Calculated properties

Cu2ZnSiSe2S2 (P-4c2); r2SCANh; calculated direct band gap 1.87 eV; calculated fundamental gap including spin–orbit effects 1.84 eV; mass density 4.72 g/cc; ΔE vs. competing phases 14 meV/atom
Ti2AlC (R-3m); DFT (r2SCAN); largest atomic magnetic moment 0.38 μB; μ_0M 0.00 T; Fermi-level spin polarization magnitude 0.00 %; energy change from FM to the most stable non-FM ordering -6 meV per magnetic atom
ZnGa2SnN4 (Pmn2_1, orthorhombic); DFT (r2SCAN); ε_elec from r2SCAN 6.18
CoGe4O10 (P42/mnm); r2SCAN+U; largest atomic magnetic moment 0.88 μB; μ_0M 0.00 T; energy change from FM to the most stable non-FM ordering -4 meV per magnetic atom
MgZnP4 (P2_1/c, monoclinic); hybrid DFT (HSE06); calculated direct band gap 1.58 eV
ilmenite-type magnesium metastannate (R-3, rhombohedral), H interstitial defect; the study of a defect in DD-RSH-CAM (with r2SCAN+rVV10's lattice and size correction); H_i donor transition level below the CBM, calculated with DD-RSH-CAM 0.52 eV; E_A − E_VBM of the defect (DD-RSH-CAM) 5.72 eV; DD-RSH-CAM depth of the defect's deepest level from the nearer band edge 0.52 eV; ΔE_form(H_i, q = +1, E_F = E_VBM) from DD-RSH-CAM with a H2(g) reservoir -3.33 eV
BaLa2Pt2Ga3 (R-3m); r2SCAN+rVV10; atomic volume 26.4 Å³ per atom
LiAg2CuSi2S6 (Pc, monoclinic); hybrid DFT (HSE06); ΔH_f -0.66 eV per atom
Ag4Au9 (Fm-3m, cubic), (110) slab; DFT (r2SCAN); γ_surf 1.04 J m-2
Ba3SrC6 (P21); r2SCAN+rVV10; atomic volume 22.2 Å³ per atom
CaAlTaO5 (P2_1/c, monoclinic), (110) slab, against: SiC; band alignment (HSE06, as a correction to r2SCAN) (remark: about 0.8 eV less on a face of like energy); HSE06 conduction band offset relative to cubic SiC 2.19 eV
VO (C2/m); r2SCAN+U; ΔH_f -2.00 eV per atom; vs expt.: VO (Fm-3m): formation enthalpy -418.4 kJ/mol (298 K)
Ag3Pt3O8 (P4_12_12, tetragonal); DFT (r2SCAN); atomic volume 13.2 Å³ per atom
Na3Sc8Zr3S16 (R3m, rhombohedral); DFT (r2SCAN); ΔH_f -2.03 eV per atom
Ca3SiO (C2/c, monoclinic); hybrid DFT (HSE06); calculated direct band gap 1.23 eV; vs expt.: Ca3SiO (Pnma): band gap 0.87 eV (powder, diffuse reflectance)
danburite (CaSi2B2O8); DD-RSH-CAM; calculated band gap 10.20 eV